First-principles data

[SCAN] VNbO4 (space group Cmmm): density of states N(E) averaged over approximately EF ± 0.2 eV = 0.381 states/eV per atom, maximum spin magnetic moment on a single atom = 1.645 Bohr magnetons
[GGA-PBE] LuYOsMg (space group F-43m) (remark: without LO-TO splitting): highest Γ-point phonon frequency = 275 cm^-1
[PET-OMAD-S+D3(BJ) (machine-learned potential)] lanthanum oxyfluoride (LaOF) (space group F-43m): bulk modulus = 217 GPa
[GGA-PBE] Al5P4As (space group R3m): cell volume per atom = 21.4 Å³ per atom
[LDA] ordered Hf0.25Zr0.75O2 (space group I-42m): conduction-band effective mass = 0.78 m_0
[LDA] MoCrSe6 (space group Fm-3m): magnetic moment = 0.19 Bohr magnetons per atom
[LDA] Sn5SiC6 (space group P31m): cell volume per atom = 14.8 Å³ per atom
[GGA-PBE] ordered Sc0.75In0.25N (space group C2/m): cell volume per atom = 11.9 Å³ per atom
[rev-vdW-DF2] bromine trifluoride (BrF3) (space group Cmc21) (remark: doubtful): cell volume per atom = 16.3 Å³ per atom; vs observed: volume 16.07 Å³/atom (diffraction)
[GGA-PBEsol] BaNa2S2 (space group P-3m1), fixed BaAg2S2 cell (remark: doubtful): harmonic average of the effective mass of holes over crystal directions = 0.854 m_0
[PBE+D3(BJ)] Ga3PAs2 (space group Cm), +2.4% axial strain in the [001] direction: harmonic average of the effective mass of holes over crystal directions = 0.130 m_0, E_strain = 3.813 meV/atom, uniaxial normal stress (compression negative) = 2.324 GPa
[GGA-PBEsol] Na4Co4PAs3 (space group Pmm2): density of states N(E) averaged over approximately EF ± 0.4 eV = 0.683 states/eV per atom
[PET-MAD-S 1.6 (machine-learned potential)] WMoN2 (space group P-3m1) (remark: doubtful: the cells may differ in a second way, such as a distortion that only some of them made, so their differences needn't come from the stated change): energy relative to the ordered Cm structure = 36.11 meV/atom
[PET-OMat-S (machine-learned potential)] VSn3S8 (space group R-3m): softest optical mode frequency at q = 0 (negative if unstable) = 45.00 cm^-1
[GGA-PBE] iron(III) tantalate (FeTaO4) (space group P21/c), +2.4% axial strain in the [100] direction: maximum spin magnetic moment on a single atom = 3.840 Bohr magnetons, E_strain = 3.139 meV/atom, uniaxial normal stress (compression negative) = 3.924 GPa; vs observed: unstrained FeTaO4 (P42/mnm): ordered moment 2.96 μB (for Fe, 77 K)
[GGA-PBEsol] Cu2MnSnS4 (space group Fmm2): magnetic moment = 0.00 Bohr magnetons per atom; vs observed: Cu2MnSnS4 (I-42m): saturation moment per atom 0.5875 μB (in a saturating field, 1.4 K, vibrating-sample magnetometry)